DFT results

Formula & Symmetry & Case & Theory & Result & observed \\
\hline
bcc Mo & - & - & rSCAN & mean atomic volume 15.7 A^3/atom & volume 15.58 Å³/atom (diffraction) \\
GdZnTl & P63/mmc & - & SevenNet-0 (machine-learned potential) & mean atomic volume 24.0 A^3/atom & - \\
HfReS3Se & P3m1 & +3% shear strain between [1-100] and [0001] & rev-vdW-DF2 & calculated energy gap 0.00 eV & - \\
TiHfGaCuO₆ & No. 146 & on the lattice of CuAlHfTiO6 & PBE0 & calculated energy gap 3.15 eV & - \\
Ba2SnTiO6 & Fm-3m & -2% uniaxial strain along [001] & PBEsol & calculated smallest direct gap 3.038 eV & - \\
Ga₂InN₃ & No. 8 & -2% biaxial strain in the (001) plane & PET-OMAD-S (machine-learned potential) & mean atomic volume 12.4 A^3/atom & - \\
Cd₂BaP₂ & No. 164 & - & HSE06@PBE & calculated energy gap 1.36 eV & band gap 1.46 eV (powder, photoluminescence) \\
ZnMgSi₂O₆ & No. 146 & - & MACE-MPA-0 (machine-learned potential) & elastic constant C44 55.93 GPa; νH 0.285; polycrystalline longitudinal sound velocity 8.252 km/s; polycrystalline transverse sound velocity 4.524 km/s; elastic Debye temperature θD 717.1 K & - \\